Calculated properties

MS2 run on ordered GaP0.5As0.5 (C2/m, #12), (001)-oriented surface, 13.4 Å thin film finished: theoretical Eg = 0.0 eV [experimental value: bulk GaP0.5As0.5 (alloy, F-43m): band gap = 2.0 eV (300 K)]
r2SCAN run on Mg4Zn3O7 (C2/m) finished: theoretical Eg = 3.0 eV